At the r2SCAN+rVV10 level, Mg3ZnO4 (Pm-3m) shows a lattice thermal conductivity along the a axis at 300 K from the Boltzmann transport equation with r2SCAN of 25.02 W m-1 K-1, a lattice thermal conductivity along the b axis at 300 K (BTE, r2SCAN) of 25.02 W m-1 K-1, a c-axis phonon thermal conductivity κph at T = 300 K (Boltzmann transport equation, r²SCAN meta-GGA) of 25.02 W m-1 K-1, a Λ50 at 300 K (phonon BTE, r2SCAN) of 152.5 nm, a direction-averaged phonon thermal conductivity of the isotopically pure crystal at 300 K from the Boltzmann transport equation with r2SCAN of 26.06 W m-1 K-1 and a four-phonon contribution to the total scattering rate of heat-carrying phonons at 300 K (BTE, r2SCAN) of 8.7 %.
According to the bands' velocities (r2SCAN, with PBEsol's spin-orbit correction), tetragonal BiCu2Y5 (I4/mcm, no. 140) has a ħω_p (r²SCAN) of 2.07 eV.
At the r2SCAN+rVV10 level, the (100) surface of Ba2Rh2Sn (C2/c) shows a vacuum work function of 2.45 eV.
According to r2SCAN meta-GGA, orthorhombic CaTeO4 (calcium tellurate) (Pbcn, no. 60) has a calculated electronic band gap of 3.24 eV.
According to r2SCAN meta-GGA, GdRhTe (F-43m) has an E_form of -1.21 eV/atom.
At the r2SCAN+DMFT at 600 K with no U on the anions, paramagnetic, from the conductivity under 0.5 eV level, monoclinic NiAg2O2 (C2/m, no. 12) shows a plasma energy ħω_p from σ1(ω) below 0.5 eV in dynamical mean-field theory of 4.04 eV.
At the the Boltzmann equation for a metal (r2SCAN, scaled by Ziman's formula, with PBEsol's spin-orbit correction) level, Th2Tl (I4/mcm) shows a r2SCAN Ziman electron-phonon resistivity at 77 K, SOC-corrected where applicable of 13.68 μΩ-cm.
According to r2SCAN+rVV10, the (100) surface of CaCdSn2As4 (I-4) has a surface energy σ of 0.63 J/m2.
At the r2SCAN+D4 level, monoclinic W2O3I2F2 (C2/m, no. 12) shows an E_form of -1.78 eV/atom.
At the r2SCAN meta-GGA level, hexagonal Ti2GeH (P63/mmc, no. 194) (remark: the magnetic order is undecided) shows a maximum atomic magnetic moment μ_max of 0.26 Bohr magnetons, a magnetic polarization J of 0.21 T, a magnitude of the spin polarisation P at the Fermi energy of 4 % and a min(E_non-FM) − EFM of 2 meV per magnetic atom.
According to r2SCAN meta-GGA, a (111)-oriented surface of cubic SrS (strontium sulfide) (Pm-3m, no. 221) has an ionization potential (IP) of 3.89 eV.
At the a thermal average over PBEsol's bands (fitted to HSE06's) level, CsZnP (P63/mmc) shows a m*_cond (electrons) of 0.39 mₑ.
At the Boltzmann equation in r2SCAN, with Na's mass set to 7 level, β-NaVO3 (Pnma) (temperature: 300, mass of: Na, mass: 7.0) shows an off-diagonal share of the phonon thermal conductivity at 300 K from r2SCAN Boltzmann transport with one atomic species assigned a different mass of 17.63 %, a relative weight of four-phonon processes in the scattering of heat-conducting phonons at 300 K after changing the mass of one atomic species (r2SCAN Boltzmann transport) of 20.8 %, a phonon MFP at 50% κL accumulation at 300 K from the r2SCAN BTE with the atomic mass of one element modified of 4.1 nm, an a-axis lattice thermal conductivity κ_lat at 300 K with mass substitution on one element (r2SCAN, phonon BTE) of 1.72 W m-1 K-1, a κL along b at 300 K (r2SCAN, phonon BTE, modified mass for one element) of 4.28 W m-1 K-1 and a κL along c at 300 K (r2SCAN BTE, mass of one atomic species changed) of 1.11 W m-1 K-1.
At the r2SCAN meta-GGA level, triclinic CaGeO3 (calcium metagermanate) (P-1, no. 2) shows an E_form of -2.52 eV/atom. As measured, it has a formation enthalpy of -1280 kJ/mol (298 K, thermochemical tables).
According to HSE06 hybrid DFT, monoclinic LaP7 (P21/c, no. 14) has a calculated minimum direct band gap of 1.56 eV and a mass density of 3.64 g/cm^3. When it is measured, the density is 3.67 g/cm³ (single crystal, X-ray diffraction).
According to r2SCAN+rVV10, monoclinic SnK2CsTe3 (P21/c, no. 14) has a net magnetic moment μ of 0.00 μB/atom.
According to HSE06 hybrid DFT, orthorhombic Ga2InN3 (Cmc21, no. 36) has a net magnetic moment μ of 0.00 μB/atom.
According to r2SCAN, from the optical spectrum, NpBi3 (Pm-3m) has a plasma frequency ωp of the free electrons of 5.70 eV.
According to r2SCAN meta-GGA, hexagonal GaCr3C2 (P63/mmc, no. 194) has a mass density of 6.35 g/cm^3, an energy relative to competing phases of 8 meV atom⁻¹, a cohesive energy per atom of 4.82 eV/atom and a density of states at the Fermi level of 0.51 per eV per atom.
According to r2SCAN meta-GGA, Pt4B3 (C2/c) has a mean atomic volume of 12.6 A^3/atom.
At the r2SCANh level, SrZn2O3 (Cmc21) shows a calculated electronic band gap of 3.00 eV.
At the G0W0@r2SCAN (with r2SCAN's spin-orbit coupling added) level, rhombohedral ordered Cd0.5Zn0.5Se0.5S0.5 (R3m, no. 160) shows a calculated minimum direct band gap (G0W0+SOC) of 2.41 eV and a calculated minimum direct gap minus fundamental gap from G0W0 with spin-orbit coupling of 0.00 eV.
According to HSE06 hybrid DFT, monoclinic yttrium oxyhydroxide has a calculated electronic band gap of 5.79 eV.
According to r2SCAN meta-GGA, cubic BiCdPt (F-43m, no. 216) has a mass density of 12.16 g/cm^3, an energy relative to competing phases of 11 meV atom⁻¹, a cohesive energy per atom of 3.32 eV/atom and a density of states at the Fermi level of 0.33 per eV per atom.